Simulation summary

According to PET-OMat-S (machine-learned potential), Li6Ce2Bi3As in Cm has a cell volume per atom of 22.8 Å^3/atom.
According to PBEsol, Fe4CoPt3 in I4/mmm has a cell volume per atom of 12.8 Å^3/atom.
According to SevenNet-l3i5+D3(BJ) (machine-learned potential), Bi2O2Se in C2/c has a cell volume per atom of 19.0 Å^3/atom. Measurements on Bi2O2Se (I4/mmm) find a volume of 18.49 Å³/atom (diffraction).
At the PBEsol level, ScZrN2 in P4/mmm shows a cell volume per atom of 11.4 Å^3/atom.
According to PBEsol, Y2MnSeS3 in R-3m has a cell volume per atom of 24.0 Å^3/atom.
At the rVV10 level, Li2TeI6 in R-3 shows a cell volume per atom of 34.9 Å^3/atom.
At the PBEsol level, La4Pt3AuGe8 in Cm shows a cell volume per atom of 20.9 Å^3/atom.
At the PET-OMat-S (machine-learned potential) level, Ni3Cu2Al in P-3m1 shows a cell volume per atom of 11.4 Å^3/atom.
According to r2SCAN, CdPbP2 in I-42d has a cell volume per atom of 27.1 Å^3/atom.
At the MACE-MPA-0+D3(BJ) (machine-learned potential) level, Al5NP4 in I-4 shows a cell volume per atom of 17.7 Å^3/atom.
According to r2SCAN, TaTiNb22 in C2/m has a cell volume per atom of 18.0 Å^3/atom.
At the r2SCAN level, ordered Mg0.5Cd0.5Se0.5Te0.5 in R3m shows a cell volume per atom of 30.7 Å^3/atom.
At the PBEsol level, Na2TiO3 in C2/c shows a cell volume per atom of 13.3 Å^3/atom.
At the MACE-MPA-0+D3(BJ) (machine-learned potential) level, Sc2S3 in P-3m1 shows a cell volume per atom of 20.9 Å^3/atom.
According to r2SCAN, α-quartz SiO2 in P3221 has a cell volume per atom of 12.7 Å^3/atom. When it is measured, the volume is 12.56 Å³/atom (diffraction).
At the r2SCAN+SOC level, MgCu2SiSe3Te in Cm shows a cell volume per atom of 23.3 Å^3/atom.